[r²SCAN+rVV10] C20H18Br4Cl2I2N2O2 (P-1, triclinic): 3p-projected electron count per Cl site in the occupied bands = 5.0, Cl 3p-band center vs. VBM (occupied states) = -3.74 eV
[DFT (r2SCAN)] Li2GdIO6 (R-3, rhombohedral): Bader volume averaged over Li sites = 3.0 Å3, Bader volume averaged over Gd sites = 15.1 Å3, Bader volume averaged over I sites = 8.2 Å3, Bader volume averaged over O sites = 14.8 Å3
[DFT (r2SCAN)] Hf2VSi2 (P4/mbm, tetragonal): Bader volume averaged over Hf sites = 14.6 Å3, Bader volume averaged over V sites = 13.8 Å3, Bader volume averaged over Si sites = 19.7 Å3
[DFT (r2SCAN)] Sc4Mg3Co (P4/mmm, tetragonal): mean atomic volume = 21.5 Å³ per atom
[DFT (r2SCAN)] NiPd9In2 (P4/mmm, tetragonal) (remark: metallic, and in good metals electrons carry most of the heat): bulk/shear modulus ratio = 3.64, speed of sound (longitudinal) = 4.52 km s⁻¹, transverse elastic wave velocity vt = 2.03 km s⁻¹, average elastic wave velocity vm = 2.29 km s⁻¹, θ_Debye = 274 K, κ_min = 0.77 W/(m K)
[DFT (r2SCAN)] Ta3VB8 (P6/mmm): bulk modulus of elasticity = 281 GPa
[DFT (r2SCAN)] Mg3Rh4Si (R-3m): mean atomic volume = 13.9 Å³ per atom
[DFT (r2SCAN)] CuAgAl (I4mm): reflection dip wavelength λ_dip = 550 nm, reflectance at the dip = 55 %
[r²SCAN+rVV10] Sn2SiS4 (P21/m, monoclinic): main component Vzz of the EFG tensor at Si = -0.66 ×10²¹ V/m², (Vxx − Vyy)/Vzz at the Si site = 0.47
[r²SCAN+rVV10] MgInAlSe4 (I-4, tetragonal): K0 = 36 GPa
[DFT (r2SCAN)] Sc2CuAl (P4/mmm, tetragonal): nearest-neighbour Sc–Cu distance = 2.80 Å, nearest-neighbour Sc–Al distance = 2.95 Å
[r²SCAN+rVV10] KMnScTe3 (Cmcm, orthorhombic): Mn spin moment magnitude (with SOC) = 4.17 Bohr magnetons
[DFT (r2SCAN)] LaCuGa3 (I4mm, tetragonal): volume-normalized absorption cross section of a small nanosphere in water (400–700 nm) = 13 μm²/μm³, volume-normalized absorption cross section of a small nanosphere in water (700–1350 nm) = 4.9 μm²/μm³
[r²SCAN+rVV10] Rb3ScSb2Te6 (C2/m, monoclinic): mean Bader charge on rubidium atoms = 0.76 e, mean Bader charge on scandium atoms = 1.71 e, mean Bader charge on antimony atoms = 0.74 e, mean Bader charge on tellurium atoms = -0.91 e
[DFT (r2SCAN)] Ca2IrO4 (I41/acd, tetragonal): mean atomic volume = 12.6 Å³ per atom [experiment: Ca2IrO4 (P-62m): volume 11.70 Å³/atom (diffraction)]
[DFT (r2SCAN)] Y2PtAg (Pmc21, orthorhombic): interband contribution to ε2 at 0.5 eV = 78, interband contribution to ε2 at 0.75 eV = 55, interband contribution to ε2 at 1 eV = 38, interband contribution to ε2 at 1.25 eV = 26, interband contribution to ε2 at 1.5 eV = 18, interband contribution to ε2 at 2 eV = 12
[r²SCAN+rVV10] PON3H6 (P21/c): theoretical minimum vertical gap between the valence and conduction bands = 5.32 eV
[DFT (r2SCAN)] HfCuP2 (P4/nmm, tetragonal): maximum ρλ over the transport axes = 40.5 ×10⁻¹⁶ Ω m²
[DFT (r2SCAN)] Sr2InSn (P21/m, monoclinic): second-order elastic constant C11 = 63.3 GPa, second-order elastic constant C12 = 17.2 GPa, second-order elastic constant C13 = 18.9 GPa, second-order elastic constant C22 = 71.0 GPa, second-order elastic constant C23 = 18.9 GPa, second-order elastic constant C33 = 54.9 GPa
[DFT (r2SCAN)] GeO2 (C2/m): hole effective mass at 9° from the c axis = 1.6 m₀, b-axis hole mass mh,b = 3.9 m₀, hole mass 9° off the bc-plane normal = 7.7 m₀
[DFT (r2SCAN)] RuRhIn2 (P4/mmm, tetragonal): N(EF) = 0.38 per eV per atom
[DFT (r2SCAN)] Ti2Ni2Rh2GaAl (P-4m2): shear modulus = 73.9 GPa, tensile modulus = 197 GPa, Poisson's ratio = 0.33, ρ_calc = 8.04 g/cc, bulk modulus of elasticity = 196 GPa, universal anisotropic index = 1.5
[r²SCAN+rVV10] RbAtF (I4/mmm): 4p-projected electron count per Rb site in the occupied bands = 6.0, Rb 4p-band center vs. VBM (occupied states) = -10.56 eV, 6p-projected electron count per At site in the occupied bands = 4.9, At 6p-band center vs. VBM (occupied states) = -2.22 eV, 2p-projected electron count per F site in the occupied bands = 5.8, F 2p-band center vs. VBM (occupied states) = -3.66 eV
[hybrid DFT (HSE06)] SbF5 (I4/m, tetragonal): theoretical minimum vertical gap between the valence and conduction bands = 6.61 eV, theoretical Eg (with SOC) = 6.26 eV, theoretical smallest same-k valence-to-conduction gap with SOC = 6.60 eV